DFT results

Compound, Symmetry, Case, Method, Computed maximum bandgap in the neighbourhood of the Fermi energy [eV], Computed energy gap between occupied and unoccupied states [eV], measured
tetragonal BeO (beryllium oxide), P42/mnm, "neutral Be vacancy (V_Be), cell size N_atoms = 32", DFT (PBEsol), 6.734, 0.000, "undoped BeO (wurtzite, P63mc): band gap = 10.6 eV"
CaBe2CS, P3m1, "As substituting for S, under +1.2% of biaxial strain in the (0001) plane (on the ordered crystal's own axes), 1 in 6", AM05, 1.033, 0.000, -
Li2ZrMoO6, R3, "W substituting for Mo, 1 in 4", DFT (PBEsol), 3.126, 3.126, -
trigonal ordered CdS0.75Se0.25, P3m1, "neutral H interstitial defect (H_i), cell size N_atoms = 32", DFT (PBEsol), 0.586, 0.000, -
rhombohedral ordered In0.5Ga0.5P0.5As0.5, R3m, -, PBE0@PBE, 1.349, 1.349, -
monoclinic ordered Sn0.0625Ge0.1875Si0.75, Cm, "Al substitutional on Si (Al_Si) (site 1 of 12), 1-in-36 replacement", DFT (PBEsol), 0.210, 0.000, -
NaMgBO3, C2/c, "neutral O vacancy (5-fold site), 36-atom cell", SCAN, 3.263, 3.263, -
orthorhombic Mg3AsSb, Pmm2, -, BLYP, 0.455, 0.455, -